DFT results

Formula; Symmetry; System; Functional; Calculated lowest direct bandgap [eV]; observed
Al₂GaN₃; P3m1, no. 156; at the lattice parameters of ScAl₂N₃; PBEsol0; 4.288; Al2GaN3 (alloy, P63mc): band gap = 4.87 eV (film, optical transmittance and reflectance)
alpha-NaS; -; uniaxial [1-100] strain of -3%; HSE06@PBE; 2.652; -
antifluorite K₂Te; -; pressurized to 3 GPa; GW (G0W0 from LDA); 4.041; -
α-Ga₂O₃; -; under biaxial strain of +1% in the (0001) plane; PBE; 2.836; unstrained Ga2O3 (corundum, R-3c): smallest direct gap = 5.32 eV
parascandolaite (F₃KMg); -; -; GW (G0W0 from PBE); 11.33; -
O₅WZr; I4mm, no. 107; pressurized to 10 GPa; PBE; 1.781; -
Na2CO3; C2/m; -; mBJ; 7.641; -
CdSe₂Zn; R3m, no. 160; under biaxial strain of +3% in the (0001) plane; HSE06@PBE; 1.488; unstrained CdSe2Zn (alloy, F-43m): band gap = 2.1 eV (experimental value quoted from Adachi's 2009 compilation)
Pb₂Se₆TiZr; Cm, no. 8; -; GW (G0W0 from PBE); 1.355; -
HfO₈Sn₃; R-3m, no. 166; -; HSE06; 3.371; -
AsGa₂P; Pmn2₁, no. 31; under biaxial strain of +2% in the (001) plane; PBEsol+D3; 0.820; GaP0.5As0.5 (alloy, F-43m): smallest direct gap = 2.04 eV (polycrystal, 1e+17 carriers per cm³, 300 K, electroreflectance)
Ba₂O₆SnTi; P4/mmm, no. 123; under biaxial strain of +0.75% in the (001) plane; HSE06; 3.911; -
chalcopyrite MgSiAs2; I-42d; -; revPBE+D3; 1.294; band gap = 1.83 eV
cubic perovskite O₃PbSn; -; -; WC; 1.799; O3PbSn (Fd-3m): band gap = 2.8 eV (powder, UV-vis diffuse reflectance)
AlGaIn₂O₆; P-6m2, no. 187; under biaxial strain of -2.25% in the (0001) plane; PBE0@PBE; 4.384; -
HgBe2S3; P63mc; -; HSE06@PBE; 2.003; -
GeO₆Si₂; C2, no. 5; -; PBE0; 7.453; -
2H-CSi; P6₃mc, no. 186; -; r2SCAN; 4.488; CSi (3C, F-43m): smallest direct gap = 6.0 eV (298 K)
wurtzite MgTe; P6₃mc, no. 186; (11-20) biaxial strain, ε∥ = +2.4%, ε⊥ = 0; GW (G0W0 from PBE); 3.249; unstrained MgTe (β, wurtzite, P63mc): band gap = 3.49 eV (direct)
Ca₃HfO₉Ti₂; P-3m1, no. 164; at the lattice parameters of Sr₃HfTi₂O₉; WC; 2.373; -
W4S7Te; P3m1; +1.5% uniaxial strain along [11-20]; GFN1-xTB (tight binding); 1.033; -
AsBiSeTe₂; -; 2D sheet; HSE03; 1.279; -
Pb2HfTiO6; P4/mmm; -; PBE; 1.683; -
O₈TiZr₃; C222, no. 21; -; r2SCANh; 4.286; -
cubic O₃SrTi; Pm-3m, no. 221; under biaxial strain of +2% in the (111) plane; GW (G0W0 from LDA); 3.398; unstrained O3SrTi (cubic perovskite, Pm-3m): smallest direct gap = 3.75 eV (Γ-Γ)
PtS₄Sn; -; 2D sheet, uniaxial strain of +3% parallel to the shortest primitive vector, no Poisson relaxation; PBEsol; 1.662; -
K₂NbO₆Ta; P4/mmm, no. 123; (001) biaxial strain, ε∥ = +2%, ε⊥ = 0; HSE06@PBE; 3.754; -
Al3PAsSb; Cm; on the lattice of Ga3PAsSb; HSE06; 1.492; -
O₆Si₂Ti; C222, no. 21; -; HSE06; 6.112; -
Br₂Cl₂NaSb; Pm, no. 6; -; PBE0@PBE; 3.677; -
Ba₂O₆SnZr; P4/mmm, no. 123; under biaxial strain of -1.2% in the (110) plane; HSE06@PBE; 5.638; unstrained BaZr0.5Sn0.5O3 (alloy, Pm-3m): band gap = 4.2 eV (UV-vis diffuse reflectance at room temperature)
α-CsCl; Pm-3m; -1.5% biaxial strain in the (001) plane; GW (G0W0 from LDA); 7.818; unstrained CsCl (Pm-3m): band gap = 8.3 eV